Computed values

HgMg₂Se₄Zn in I-42m by hybrid DFT (HSE06) → magnetization M 0.00 μB per atom
Mn2Ru7 in P-3m1 by DFT (r2SCAN) → magnetization M 0.40 μB per atom
NaCa4B3N6 in Im-3m by DFT (r2SCAN) → magnetization M 0.00 μB per atom
Hg₂O₄Si in Pbcn by r2SCAN+D4 → magnetization M 0.00 μB per atom
Y3In5 in Cmcm by DFT (r2SCAN) → magnetization M 0.00 μB per atom
PuNi3-type Fe₃Gd by DFT (r2SCAN) → magnetization M 0.15 μB per atom [experimental value: net moment 0.403 μB/atom (at 2 K, by SQUID magnetometry, on a polycrystal)]
defect chalcopyrite cobalt thiogallate by r2SCAN+rVV10 → magnetization M 0.00 μB per atom
NaCaBN2 in Pnma by DFT (r2SCAN) → magnetization M 0.00 μB per atom
Sr2(O2)F2 in C2/m by hybrid DFT (HSE06) → magnetization M 0.00 μB per atom
Bi₂SSb₂Te₂ in R-3m by r2SCAN+D4 → magnetization M 0.00 μB per atom
SSc₅Se₄ in I4/m by DFT (r2SCAN) → magnetization M 0.00 μB per atom
CdMgO₂ in R-3m by r2SCANh → magnetization M 0.00 μB per atom
PbSi₃Te₄ in Pm-3m by r2SCAN+rVV10 → magnetization M 0.00 μB per atom
Ag8Hg7MoSb8Se16 in P1 by r2SCAN+rVV10 (remark: the magnetic order is undecided) → magnetization M 0.05 μB per atom
CeCr(BO3)2 in R-3 by r2SCAN+U → magnetization M 0.40 μB per atom
Nb2Si in I4/mcm by DFT (r2SCAN) → magnetization M 0.00 μB per atom
Ba₃Lu₂O₇ in I4/mmm by DFT (r2SCAN) (remark: the magnetic order is undecided) → magnetization M 0.17 μB per atom
orthorhombic perovskite calcium ruthenium trioxide by DFT (r2SCAN) → magnetization M 0.40 μB per atom
Ho2MgGe2 in P4/mbm by DFT (r2SCAN) (remark: 4f moments left out) → magnetization M 0.00 μB per atom
Sr7HoAl16Si16O64 in P-3 by DFT (r2SCAN) (remark: 4f moments left out) → magnetization M 0.00 μB per atom
Hf4Mn2In5 in P2/m by DFT (r2SCAN) → magnetization M 0.41 μB per atom
Sr2NbO4 in I4/mmm by DFT (r2SCAN) → magnetization M 0.00 μB per atom
Ir₃Ni₁₃ in Amm2 by DFT (r2SCAN) → magnetization M 0.76 μB per atom
AuCu₅ in Cmmm by DFT (r2SCAN) → magnetization M 0.00 μB per atom
Se₁₆TaW₇ in P-6m2 by r2SCAN+rVV10 → magnetization M 0.00 μB per atom
Al₃NZr₃ in Fd-3m by hybrid DFT (HSE06) → magnetization M 0.00 μB per atom
Li3Mg2Hg in Amm2 by r2SCAN+rVV10 → magnetization M 0.00 μB per atom
Ge₂O₅Sr in Cmce by hybrid DFT (HSE06) → magnetization M 0.00 μB per atom
CrPt₁₂Ti₃ in P4/mmm by DFT (r2SCAN) (remark: the magnetic order is undecided) → magnetization M 0.22 μB per atom
Cu2CoO4 in Fd-3m by r2SCAN+U → magnetization M 0.14 μB per atom
MoW₂ in I4/mmm by DFT (r2SCAN) → magnetization M 0.00 μB per atom
Li2HfZr3N6 in C2/m by DFT (r2SCAN) → magnetization M 0.00 μB per atom